DFT-LDA predicts that CrB-type YSi (+0.8% uniaxial strain along [100]) has a cell volume per atom of 20.7 Å³ per atom. PET-OMat-S+D3(BJ) (machine-learned potential) predicts that monoclinic ZrS$_{3}$ in P2$_{1}$/m (+1% uniaxial strain along [100]) has a lowest zone-center optical phonon frequency (negative if imaginary) of 74.33 1/cm. HSE06 hybrid DFT predicts that C15 Cr$_{2}$Nb in Fd$\bar{3}$m (+0.8% uniaxial strain along [001]) has a cell volume per atom of 13.5 Å³ per atom. Experimentally, unstrained Cr2Nb (Fd-3m) has a volume of 14.13 Å³/atom (diffraction). HISS gives orthorhombic Al$_{5}$Cu$_{3}$ in Amm2 a cell volume per atom of 14.3 Å³ per atom. r2SCAN meta-GGA gives monoclinic SnPbSTe in P2$_{1}$/m (remark: doubtful) a CBM effective mass of 0.18 mₑ. PET-OMat-S+D3(BJ) (machine-learned potential) predicts that tetragonal Al$_{3}$P$_{2}$As in P$\bar{4}$m2 has a second-order elastic constant C$_{44}$ of 57.64 GPa, a Poisson's ratio (Hill) of 0.276, an empirical-model Hv of 6.622 GPa, a longitudinal wave velocity of the polycrystalline aggregate of 7.036 km s⁻¹, a polycrystalline transverse sound velocity of 3.914 km s⁻¹ and a Debye temperature from elastic wave velocities of 469.9 K. r2SCAN meta-GGA predicts that tetragonal Al$_{3}$AuPd$_{2}$ in P4/mmm has a mass density of 9.188 g/cm3, a mean NN distance of 2.655 Å, an a-axis length of 3.095 Å, a unit cell dimension c of 9.259 Å and a ⟨d⟩ from the Au site to its 8 NNs of 2.744 Å. DFT (PBEsol) gives Al4AsS3 in I4/mmm (+2.4% uniaxial strain along [001]) (remark: without LO-TO splitting) a highest optical phonon frequency at Γ of 303 1/cm. r2SCAN meta-GGA gives In2AlBSb4 in Amm2 (remark: without LO-TO splitting) a highest optical phonon frequency at Γ of 466 1/cm. HSE06 hybrid DFT gives tetragonal Ag$_{2}$Y$_{3}$La in P4/mmm (remark: doubtful: it includes the strain energy of another functional's geometry) an E$_{f}$ of -0.21 eV atom⁻¹. rMS-RPBEl predicts that hcp Co in P63/mmc (+3% shear strain between [1-100] and [0001]) has a DOS within ~0.2 eV of E$_{F}$ of 0.843 states/eV per atom, a mean Fermi speed of 3.498 10⁵ m/s, a spin polarization P close to the Fermi level of -66.48 %, a largest on-site spin moment of 1.721 Bohr magnetons, an elastic strain energy of 2.895 meV/atom and a shear stress component of 2.880 GPa. Experiment gives unstrained Co (P63/mmc) an ordered moment of 1.71 μB (powder, for Co). RPA@r²SCAN predicts that hexagonal Ta$_{2}$P$_{3}$ in P$\bar{6}$m2 has an E$_{f}$ of -0.69 eV atom⁻¹. DFT (PBEsol) predicts that orthorhombic ordered MoSn$_{1.5}$Si$_{0.5}$ in Fmm2 has a B$_{0}$ of 141 GPa. GAM gives rhombohedral SnPb$_{4}$S$_{4}$Se in R$\bar{3}$m (-2% biaxial strain in the (0001) plane) a cell volume per atom of 28.4 Å³ per atom. DFT-LDA gives orthorhombic NiPtCoMn in Pmmm a DOS within ~0.2 eV of E$_{F}$ of 1.442 states/eV per atom, a mean Fermi speed of 2.362 10⁵ m/s, a spin polarization P close to the Fermi level of -2.25 % and a largest on-site spin moment of 3.176 Bohr magnetons. r²SCAN+SOC gives rhombohedral InNb$_{2}$C in R3m a cell volume per atom of 15.8 Å³ per atom. r2SCAN meta-GGA gives tetragonal Cu$_{2}$Pt$_{5}$Pd in I4/mmm a lowest zone-center optical phonon frequency (negative if imaginary) of 73.62 1/cm. r²SCAN+rVV10 predicts that Zr3Co4Ge4 in Immm has a DOS within ~0.4 eV of E$_{F}$ of 0.673 states/eV per atom. SG4 predicts that orthorhombic AgRb$_{2}$CsF$_{4}$ in Imm2 has a calculated lowest direct band-gap energy E$_{dir}$ of 2.179 eV. RPA@r²SCAN gives rhombohedral Al$_{2}$In in R$\bar{3}$m an E$_{f}$ of 0.25 eV atom⁻¹. DFT (PBEsol) gives Be3MgCd2Se6 in C2 a cell volume per atom of 21.7 Å³ per atom. HSE06 hybrid DFT gives orthorhombic BiSn$_{2}$MgAs in Cmc2$_{1}$ a calculated energy band gap of 0.00 eV. DFT (PBEsol) predicts that Cu2Sb-type MnAlGe in P4/nmm (at 5 GPa) has a cell volume per atom of 13.9 Å³ per atom. Experimentally, MnAlGe (P4/nmm) at ambient pressure has a volume of 15.15 Å³/atom (diffraction). LDA+SOC gives cubic RhMnTe in F$\bar{4}$3m a net magnetic moment μ of 1.33 μ_B/atom.